DFT results

We ran DFT-r2SCAN on LaSc₂O₄ [No. 63] and found that its bulk modulus is 171 GPa.

When SrPdIn [No. 62] is calculated with DFT-r2SCAN, the density is 6.86 g/cm3, the E_hull (compound itself excluded from the hull) is -16 meV per atom, the atomisation energy per atom is 3.48 eV/atom and the density of states at the Fermi level is 0.49 per eV per atom.

We ran DFT-r2SCAN on CdGaAsS [No. 29] and found that its E_f is -0.61 eV/atom.

We ran AMSET without the carriers' screening of phonons (r²SCAN's bands fitted to HSE06's, with spin-orbit coupling) on Cd4TeSe3 [Pmm2] and found that its μ_h (AMSET, 600 K) is 14 cm² V⁻¹ s⁻¹, its (S²σ)_max for hole doping (AMSET, T = 600 K) is 5.8 μW/(cm K²), its AMSET thermopower at 600 K for 10¹⁹ cm⁻³ hole doping is 368 uV/K, its peak p-type ZT at 600 K with an assumed lattice thermal conductivity is 0.28, its AMSET hole mobility along the second-best axis at 600 K is 8 cm² V⁻¹ s⁻¹ and its Fröhlich scattering rate for holes in the pristine material at 600 K is 187.5 per ps.

We ran r²SCAN+rVV10 on Sc3Ni4Si4 [Immm] and found that its shear modulus is 104 GPa and its tensile modulus is 254 GPa.

We ran DFT-PBEsol on the (130) surface plane of Ti₂NbSn [No. 63] and found that its E_vac − E_F is 4.05 eV.

When the (430) surface of dimorphite (As4S3) [Pnma] is calculated with r²SCAN+rVV10, the surface energy per unit area is 0.16 J/m².

We ran DFT-r2SCAN on La₄Te₃S [No. 166] (wavelength: 633, thickness: 10) and found that its mean absorption cross section per unit volume of a small sphere in water at wavelengths from 400 to 700 nm is 23.1 μm² per μm³, its mean absorption cross section per unit volume of a small sphere in water at wavelengths from 700 to 1350 nm is 18.9 μm² per μm³ and its mean interband contribution to Im ε between 800 and 2500 nm is 20.2.

When Mn₅ZnGa₄ [No. 2] is calculated with DFT-r2SCAN, the bulk modulus is 95 GPa.

We ran r²SCAN, on the structure from HSE06 on zinc-blende CdS and found that its r2SCAN electronic dielectric constant ε_∞ is 5.50. In the lab, CdS (F-43m) shows an electronic permittivity of 5.27 (zincblende).

We ran Boltzmann equation in r²SCAN on LaCoN₃ [No. 100] (temperature: 300) and found that its mean phonon Γ/ω at 300 K (r2SCAN BTE) is 4.25 % and its wave-like tunneling fraction of the lattice thermal conductivity at 300 K from the Boltzmann transport equation with r2SCAN is 17.87 %.

We ran DFT-r2SCAN on ScNb₄C₄ [No. 12] and found that its bulk modulus is 227 GPa.

When NaBH₄ [No. 62] is calculated with DFT-r2SCAN, the E_f is -0.38 eV/atom. In experiments on NaBH4 (I, Fm-3m), the formation enthalpy is -183.3 kJ/mol, or -0.3166 eV/atom.

We ran DFT-r2SCAN on cubic BaTiO3 [Pm-3m] and found that its density is 6.08 g/cm3, its E_hull (compound itself excluded from the hull) is 9 meV per atom and its atomisation energy per atom is 6.45 eV/atom. In the lab, it shows a density of 6.02 g/cm³ (cubic).

We ran HSE06, on the structure from r²SCAN, of the electrons alone, at long wavelengths on SrCa₃Hf₄O₁₂ [No. 6] and found that its optical birefringence from the HSE06 hybrid functional is 0.013 and its refractive index from the HSE06 hybrid functional is 1.966.

We ran r²SCAN+DMFT at 600 K with J = 1 eV and a fixed double counting on Fe₄RhGe [No. 123] (j: 1.0, double counting: fixed, bands: r2scan, kelvin: 600) and found that its relative change in ρ at one-tenth of the assumed scattering rate is 4 %, its thermoelectric power factor S²σ of the paramagnetic phase at 600 K from DMFT is 0.4 μW/(cm K²) and its paramagnetic DMFT electronic thermal conductivity at 600 K is 11.9 W/m·K.

When pyrochlore Y₂Ge₂O₇ is calculated with DFT-r2SCAN, the high-frequency dielectric constant ε_∞ (r2SCAN) is 4.08.

When MnCo [No. 221] is calculated with r²SCAN+rVV10, the density is 8.33 g/cm3, the E_hull (compound itself excluded from the hull) is 63 meV per atom, the atomisation energy per atom is 4.36 eV/atom and the density of states at the Fermi level is 0.73 per eV per atom.

We ran r²SCAN+U on Sr₂FePdO₆ [No. 12] and found that its net magnetization is 0.00 μB/atom.

When zincospiroffite (Zn₂Te₃O₈) is calculated with r²SCANh, the cell volume per atom is 14.7 Å³/atom. When it is measured, the volume is 14.82 Å³/atom (diffraction).

We ran DFT-HSE06 on Ca2FePdO6 [P21/c] and found that its calculated minimum direct band gap is 0.63 eV, its density is 5.14 g/cm3 and its E_hull (compound itself excluded from the hull) is 98 meV per atom.

We ran r²SCAN+D4 on AsTeS₂ [No. 1] and found that its cell volume per atom is 30.1 Å³/atom.

When the (101) surface plane of Co₃Al₂B₂ [No. 10] is calculated with DFT-r2SCAN, the E_vac − E_F is 4.78 eV.

When the (001) surface of Na2TiGeO5 [P4/nmm] is calculated with DFT-r2SCAN, the VBM depth below vacuum is 3.46 eV.